Calculated properties

Formula  Space group  Case  experiment  Functional  Remark  Result
K3H2F  I4/mmm  -  -  MVS  -  mean electron effective mass 1.13 m_e
Ca2GeSe3  P-3m1  -  -  WC  -  formation energy -1.41 eV/atom
GdFe2  F-43m  -  -  PBEsol  -  volume 15.1 Å³/atom
NaSrAlH6  F-43m  -  -  r2SCAN  -  hole mass (harmonic mean over directions) 0.651 m_e
Zr2Co2Zn  C2/m  -  -  AM05  -  theoretical band gap 0.00 eV
ordered Cd0.25Zn0.75Se0.25Te0.75  R3m  -  -  N12  -  elastic constant C33 86.80 GPa; elastic constant C44 19.53 GPa; highest zone-centre vibration of the computed cell 179.4 cm⁻¹; Poisson's ratio (Hill average) 0.301; longitudinal speed of sound in a polycrystal 3.687 km/s; transverse speed of sound in a polycrystal 1.966 km/s
Ba2MgS3  P-3m1  -  -  r2SCAN  -  hole mass (harmonic mean over directions) 0.588 m_e
Co4Al4Si3Ge  I4mm  -  -  PBEsol  -  density of states within about 0.4 eV of the Fermi level 0.524 states/eV per atom; shear modulus (Hill average) 78.63 GPa; Young's modulus (Hill average) 201.5 GPa; highest zone-centre vibration of the computed cell 445.0 cm⁻¹; energy of mixing from CoAlGe and CoAlSi in the P4/nmm structure 2.819 meV/atom; Poisson's ratio (Hill average) 0.281
AuPS2  Cm  +0.8% uniaxial strain along [001]  -  r2SCAN+D3(BJ)  -  theoretical smallest direct gap 0.912 eV
ZnN6  P21/c  biaxially strained by -1% in the (001) plane  -  r2SCAN+D3(BJ)-ATM  -  energy relative to the unstrained cell 0.397 meV/atom; mean in-plane stress, positive in tension -0.464 GPa
diantimony triselenide  R-3c  -  Sb2Se3 (Pnma): highest zone-centre phonon = 213 cm⁻¹ (at 300 K, by Raman spectroscopy, on a single crystal)  PBEsol  without LO-TO splitting  highest zone-center phonon frequency 184 cm-1
MgGa2SiAs4  I-42m  -  -  PBEsol  doubtful  mean electronic relative permittivity 12.45; mean lattice thermal conductivity at 300 K 16.21 W/(m K); lattice thermal conductivity across the c axis at 300 K 16.22 W/(m K); lattice thermal conductivity along the c axis at 300 K 16.19 W/(m K); mean lattice thermal conductivity at 300 K with a single isotope of each element 16.36 W/(m K); long-wavelength refractive index (mean over directions) 3.528
beta-tritin tetranitride  -  -  -  PBEsol+D3(BJ)  doubtful: it includes the strain energy of another functional's geometry  formation energy 0.07 eV/atom
NiCu2Al  I4/mmm  -  -  HSE06  -  density of states within about 0.2 eV of the Fermi level 0.314 states/eV per atom; mean Fermi velocity 9.558 10⁵ m/s
Ga7NP3Sb3  R3m  -  -  PET-OMat-S (machine-learned potential)  without LO-TO splitting  highest zone-center phonon frequency 543 cm-1
Zn2GeSiN4  I-4  -3% biaxial strain in the (001) plane  -  PET-MAD-S 1.6 (machine-learned potential)  -  energy relative to the unstrained cell 16.70 meV/atom; mean in-plane stress, positive in tension -8.608 GPa
ordered Cd0.25Zn0.75S  P-43m  -  -  Stillinger-Weber (force field)  -  volume 21.1 Å³/atom
aluminum orthoarsenate  I-4  constrained to the AlPO4 lattice  -  r2SCAN  -  elastic constant C33 51.60 GPa; elastic constant C44 16.67 GPa; Poisson's ratio (Hill average) 0.247; longitudinal speed of sound in a polycrystal 4.266 km/s; transverse speed of sound in a polycrystal 2.473 km/s; elastic Debye temperature 328.2 K
WNi3  I4/mmm  under 5 GPa  -  optB86b-vdW  -  volume 11.5 Å³/atom
Sc3PtNi2  P4/mmm  -  -  r2SCAN+rVV10  -  density of states within about 0.2 eV of the Fermi level 0.575 states/eV per atom
NbRhCo2Ni2  Imm2  -  -  r2SCAN+rVV10  -  volume 12.1 Å³/atom
Mn2FeCoHfZrSi4  P2  -  -  r2SCAN  -  formation energy -0.59 eV/atom
AgSnF6  P-1  +3% biaxial strain in the (001) plane  unstrained AgSnF6 (P-1): volume = 14.73 Å³/atom (diffraction)  r2SCAN  doubtful: two programs disagree under PBEsol  volume 15.2 Å³/atom
cadmium selenate  Pmn21  -  -  HSE06  -  theoretical smallest direct gap 4.331 eV